AlGa₂InSb₄ (P-42m, no. 111), ε_biax = +1% in the (001) plane by r²SCAN -> calculated Eg (direct) 0.326 eV
MgCu2SiS4 (Pmn21) by r2SCAN0 -> calculated Eg (direct) 4.084 eV [lab value: band gap = 3.2 eV (orthorhombic)]
Cd₅MgSe₂Te₄ (P3m1, no. 156) by AM05 -> calculated Eg (direct) 0.454 eV
Ge2SSe3 (Cm), -2.4% biaxial strain in the (001) plane by QSGW -> calculated Eg (direct) 3.095 eV
HfPb₂O₄ (P4₂/mbc, no. 135) by r2SCANh -> calculated Eg (direct) 3.410 eV
TaLi₃O₄ (C2/m, no. 12), (001)-plane biaxial strain: -3%, cell clamped out of plane by DD-PBE0 -> calculated Eg (direct) 4.450 eV [lab value: unstrained TaLi3O4 (alloy, Fm-3m): smallest direct gap = 4.95 eV (diffuse reflectance)]
LiZnP (F-43m), -3% biaxial strain in the (111) plane, other dimensions held by DD-RSH-CAM -> calculated Eg (direct) 2.855 eV
Mg₂AsH (R-3m, no. 166), lattice parameters set to Mg₂PH values by vdW-DF -> calculated Eg (direct) 2.345 eV
TiZr₂HfO₈ (P-42m, no. 111), ε_biax = -0.5% in the (100) plane by evGW@r2SCAN -> calculated Eg (direct) 6.197 eV
TaAg₂AsO₆ (P-1, no. 2), lattice parameters set to Ag₂VAsO₆ values by TASK -> calculated Eg (direct) 2.809 eV
ZrGeO4 (I41/a), +1.5% biaxial strain in the (001) plane, other dimensions held by DSH -> calculated Eg (direct) 6.910 eV
SnSiO₄ (Cmmm, no. 65), ε_biax = +3% in the (010) plane by r²SCAN -> calculated Eg (direct) 2.221 eV
Al₂B₄N₅Sb (R3, no. 146), lattice parameters set to Al₂B₄N₅As values by B3PW91 -> calculated Eg (direct) 4.163 eV
Li2BeSiTe4 (I-4), at 2 GPa by PBEsol -> calculated Eg (direct) 1.628 eV
RbKO (F-43m) by DD-PBE0 -> calculated Eg (direct) 4.470 eV, median energy of optical excitations 10.12 eV
GaHg₂AgSe₄ (I-42m, no. 121) by ωB97X -> calculated Eg (direct) 4.433 eV
BaCaZnTe3 (Cmcm), +2.25% shear strain between [001] and [100] by r²SCAN -> calculated Eg (direct) 1.949 eV
Hf2Zr2S3Se5 (P3m1), +1.5% biaxial strain in the (0001) plane by HSE06+D3(BJ) -> calculated Eg (direct) 1.686 eV, E_strained − E_unstrained 5.002 meV/atom, ⟨σ∥⟩ (tension positive) 2.287 GPa
Ga₃NP₂ (I-4m2, no. 119), [001] axis strained uniaxially by -3% by r²SCAN -> calculated Eg (direct) 0.814 eV
hexagonal H₄NF by r²SCAN -> calculated Eg (direct) 6.865 eV
ScCsS₂ (R-3m, no. 166) by DD-RSH-CAM -> calculated Eg (direct) 3.961 eV
SnSc4Te7 (P-3m1) by r²SCAN -> calculated Eg (direct) 0.827 eV
SnSr₄Te₅ (I4/mmm, no. 139) by HSE06 -> calculated Eg (direct) 1.240 eV, directionally averaged hole effective mass (harmonic mean) 0.159 m₀
SnMgBr₆ (R-3, no. 148), ε_biax = -1.5% in the (0001) plane by GW (G0W0@HSE06) -> calculated Eg (direct) 3.229 eV
KNaBaSn (F-43m) by HSE06 -> calculated Eg (direct) 1.170 eV
InAlN₂ (P-4m2, no. 115), [100] axis strained uniaxially by +3% by SOGGA11 -> calculated Eg (direct) 1.196 eV [lab value: Al0.5In0.5N (alloy, wurtzite, P63mc): optical gap = 2.56 eV (film, sputtered on sapphire, degenerate n-type 10^20-10^21 cm-3, Burstein-Moss shifted)]
GaBP₂ (P-4m2, no. 115), at a pressure of 2 GPa by HSE06 -> calculated Eg (direct) 1.415 eV
ScLaNa₂SeS₃ (Pm, no. 6), ε_biax = +1% in the (010) plane by HSE06 -> calculated Eg (direct) 2.871 eV, E_strained − E_unstrained 1.338 meV/atom, ⟨σ∥⟩ (tension positive) 0.892 GPa
Al₅PAsSb₃ (Imm2, no. 44), at a pressure of 2 GPa by r²SCAN -> calculated Eg (direct) 1.235 eV
MgB₂GeN₄ (I-42m, no. 121), [100] axis strained uniaxially by +1.2% by HSE06 -> calculated Eg (direct) 4.416 eV
CsRbLi2Hg2S4 (Cmm2) by r2SCAN+D3(BJ)-ATM -> calculated Eg (direct) 3.072 eV
Al₂GaY₃N₆ (P3m1, no. 156) by r2SCAN+SOC -> calculated Eg (direct) 2.582 eV